Simulation summary

ordered Mo0.5W0.5N (11-20) [P-6m2], 7.1 Å thick film
functional: GGA-PBEsol
electronic DOS in a window of about ±0.2 eV centered on the Fermi energy: 0.625 states/eV per atom

InCr3O4Cl4 [Fmm2], two-dimensional crystal, 1 ML
functional: rev-vdW-DF2
remark: doubtful
CBM depth below vacuum: 4.80 eV

YNbO4 [P21], (100) surface, 10.2 Å film
functional: GGA-PBEsol
mean nearest-neighbour distance: 1.979 angstrom
slab thickness between the outermost nuclei: 9.566 angstrom
shortest interatomic contact: 1.803 angstrom

Si5C [I-4m2], B_{C}, sublattice concentration 1/5
functional: GGA-PBEsol
lattice parameter a: 3.562 angstrom
c-axis lattice parameter: 15.62 angstrom
⟨dNN⟩ (dopant site, 4-fold coordination): 2.112 angstrom
volume change per atom: 0.937 %

Ge3C [P-6m2]
functional: GGA-PBE
remark: doubtful
electronic DOS in a window of about ±0.2 eV centered on the Fermi energy: 0.256 states/eV per atom

CoCuAl2 (110) [P4/mmm], 6.1 Å thick film
functional: GGA-PBE
E_vac − EF: 4.73 eV

BaSn5 [P6/mmm]
functional: SevenNet-0 (machine-learned potential)
ΔHf: -0.33 eV atom⁻¹

InGa3S4 [P3m1], I substituting for S (site 3 of 4), 1 in 16
functional: DFT-LDA
remark: doubtful: it includes the strain energy of another functional's geometry
substitutional energy: 1.25 eV

MgZnPI [P3m1]
functional: MACE-MPA-0+D3(BJ) (machine-learned potential)
ΔHf: -0.51 eV atom⁻¹

ordered GaAs0.25P0.75 [P-43m]
functional: SevenNet-l3i5 (machine-learned potential)
ΔHf: -0.40 eV atom⁻¹

LiCoF4 [P2_1/c], V_{F}^{0} (3-fold site), 36-atom supercell
functional: GGA-PBE
remark: not the ground state; doubtful
computed occupied-unoccupied gap: 0.000 eV

CsRbPtCl6 (110) [F-43m], 14.7 Å thick film
functional: GGA-PBEsol
IP: 6.78 eV

ordered W0.5Mo0.5S2 [P-6m2], I_{S} (next to 3 W), sublattice concentration 1/16
functional: SevenNet-l3i5 (machine-learned potential)
remark: doubtful: it includes the strain energy of another functional's geometry
substitutional energy: 1.56 eV

Cu4Br3Cl [P-43m]
functional: r²SCAN
cell volume per atom: 21.7 A^3/atom

NbNiAl2 [I-4m2]
functional: GGA-PBEsol
elastic stiffness c13: 116.4 GPa
elastic stiffness c33: 200.4 GPa
elastic stiffness c44: 50.89 GPa

L12 PdPt3 (111), 11.4 Å thick film
functional: PW91
remark: doubtful: it includes the strain energy of another functional's geometry
surface energy per unit area: 1.45 J m-2

NbAs (110) [I4_1md], 6.1 Å thick film
functional: PET-OMAD-S+D3(BJ) (machine-learned potential)
surface energy per unit area: 2.82 J m-2

VOClBr [Imm2], two-dimensional crystal, 1 ML
functional: PBE+D3(BJ)
electronic DOS in a window of about ±0.2 eV centered on the Fermi energy: 0.343 states/eV per atom
spin polarization ratio near the Fermi energy: 99.96 %
largest local magnetic moment (spin contribution): 1.056 μ_B

ordered YSc0.5In1.5Al0.5Ga0.5N4 [Cm]
functional: GGA-PBEsol
CBM effective mass: 0.37 mₑ

NbMoSe3Te [P3m1], Fe_{Nb}, sublattice concentration 1/4
functional: DFT-LDA
electronic DOS in a window of about ±0.4 eV centered on the Fermi energy: 0.280 states/eV per atom

AuGaSTe (11-20) [R3m], 8.5 Å thick film
functional: MS2
CBM depth below vacuum: 4.16 eV

PbSn (11-20) [R-3m], 10.2 Å thick film
functional: GGA-PBEsol
mean nearest-neighbour distance: 3.199 angstrom
slab thickness between the outermost nuclei: 8.339 angstrom
shortest interatomic contact: 3.148 angstrom

petříčekite (CuSe2), (010) slab, 9.3 Å thick film
functional: r²SCAN+rVV10
computed E_gap: 0.00 eV
measured: bulk CuSe2 (Pa-3): band gap = 0 eV (a metal, no gap)

ordered Cd0.5Zn0.5Se [P3m1], V_{Se}^{0} (next to 4 Cd), 32-atom supercell, referenced to the pure elements
functional: RPBE
remark: doubtful: it includes the strain energy of another functional's geometry
formation energy E_f: 1.28 eV